Calculated properties

KHg$_{2}$SO$_{3}$Cl$_{3}$ (No. 36) / r2SCAN+rVV10 / V/N: 21.1 Å^3/atom
tetragonal MoZnSr$_{2}$O$_{6}$ / r²SCAN / V/N: 12.4 Å^3/atom; vs experiment: volume 12.46 Å³/atom (diffraction)
BeCoLiH$_{6}$ (No. 216) / r²SCAN / V/N: 5.7 Å^3/atom
Fe(SeO4)F (C2/c) / r2SCAN+U / V/N: 12.9 Å^3/atom
KBaLuB$_{2}$O$_{6}$ (No. 160) / r²SCAN / V/N: 13.4 Å^3/atom
Ba$_{3}$Li$_{2}$O$_{4}$ (No. 15) / r²SCAN / V/N: 16.6 Å^3/atom
CsH4BO4 (C2) / r2SCAN+rVV10 / V/N: 11.4 Å^3/atom
AlO(OH) (Cmc21) / r²SCAN / V/N: 8.0 Å^3/atom; vs experiment: volume 8.16 Å³/atom (diffraction)
NbNaS$_{2}$ (No. 194) / r²SCAN / V/N: 17.9 Å^3/atom; vs experiment: volume 17.81 Å³/atom (diffraction)
Mn$_{3}$Na$_{2}$O$_{6}$ (No. 12) / r2SCAN+U / V/N: 11.1 Å^3/atom
yavapaiite-type BaGeP$_{2}$O$_{8}$ / PBE / V/N: 13.6 Å^3/atom; vs experiment: volume 12.95 Å³/atom (293 K, diffraction)
MgGaO(PO4) (C2/m) / r²SCAN / V/N: 11.8 Å^3/atom
TcNbCl$_{6}$ (No. 5) / r2SCAN+rVV10 / V/N: 22.0 Å^3/atom
NiGd$_{3}$Si$_{2}$ (No. 62) / r²SCAN / V/N: 22.4 Å^3/atom; vs experiment: volume 22.32 Å³/atom (diffraction)
Ta2Ni (I4/mmm), no spin / PBE / V/N: 15.8 Å^3/atom; vs experiment: Ta2Ni (I4/mcm): volume 15.55 Å³/atom (diffraction)
HgAgOI (No. 51) / r2SCAN+rVV10 / V/N: 24.0 Å^3/atom
orthorhombic gadolinium orthoaluminate / r²SCAN / V/N: 10.4 Å^3/atom; vs experiment: volume 10.38 Å³/atom (295 K, diffraction)
VFe$_{3}$KO$_{7}$ (No. 143) / r²SCAN / V/N: 13.2 Å^3/atom
normal spinel cobalt gallate / r2SCAN+U / V/N: 10.4 Å^3/atom
GaBi$_{2}$CsO$_{5}$ (No. 12) / r²SCAN / V/N: 19.4 Å^3/atom
Fe2VGa (Fm-3m), no spin / r²SCAN / V/N: 11.3 Å^3/atom
BiGeTe3 (P-31m) / r2SCAN+rVV10 / V/N: 34.0 Å^3/atom
SrSiF6 (F-43m) / PBE0 / V/N: 14.0 Å^3/atom
Cr$_{2}$YGe$_{2}$ (No. 139) / PBE / V/N: 17.6 Å^3/atom
Rb2PdBr5 (I4/mmm) / HSEsol / V/N: 34.6 Å^3/atom
NiMnTc2O6 (R3) / r2SCAN+U / V/N: 10.9 Å^3/atom
SnAuLa (No. 186) / r2SCAN+rVV10 / V/N: 25.9 Å^3/atom
Mn3Co3B2C (P-6) / r²SCAN / V/N: 9.2 Å^3/atom
KFeF4 (P21/c) / r2SCAN+rVV10 / V/N: 14.0 Å^3/atom; vs experiment: KFeF4 (Pmn21): volume 15.11 Å³/atom (diffraction)
CdCs$_{2}$S$_{2}$ (No. 72) / r²SCAN / V/N: 35.3 Å^3/atom
PbSrO$_{2}$ (No. 43) / rev-vdW-DF2 / V/N: 17.8 Å^3/atom
OsHfSi (No. 189) / r²SCAN / V/N: 15.6 Å^3/atom